rhombohedral Ti4Au4C3 (R-3m)
functional: r2SCAN
shear modulus μ: 79 GPa
Young's modulus (Y): 207 GPa

FeB (Cmcm)
functional: r2SCAN
bulk modulus B: 256 GPa
experiment: FeB (Pnma): bulk modulus 248 GPa (powder, X-ray diffraction in a diamond anvil cell to 24 GPa)

Nb4Sn2C3 (P-3m1), (0001) surface
functional: r²SCAN+rVV10
E_vac − E_F: 5.19 eV

hexagonal barium magnesium orthosilicate (BaMgSiO4) (P63)
functional: an estimate of Ce³⁺'s light (r²SCAN+U ΔSCF and a learned potential's force constants)
estimated ΔE_Stokes(Ce³⁺): 0.15 eV
est. emission FWHM per band (Ce³⁺ doublet, 300 K): 159 meV

tetragonal SnGe2O6 (P42/mnm)
functional: HSE06
theoretical smallest direct band-gap energy E_g,dir: 3.30 eV
theoretical fundamental gap including spin–orbit effects: 3.30 eV
volumetric mass density: 6.54 g/cm^3
energy relative to competing phases: 36 meV/atom

rhombohedral MnCu4O2 (R-3)
functional: r2SCAN
remark: the magnetic order is undecided
net magnetic moment μ: 0.00 μB per atom

orthorhombic Ra2Ba2O(O2)3 (Pmma)
functional: r²SCANh
mean atomic volume: 18.9 Å^3/atom

monoclinic lanthanum tantalate, vacancy on the O sublattice (VO)
functional: r²SCAN, against HSE06's band edges
donor level below the CBM: 0.70 eV
depth of the defect's deepest level from the nearer band edge: 1.09 eV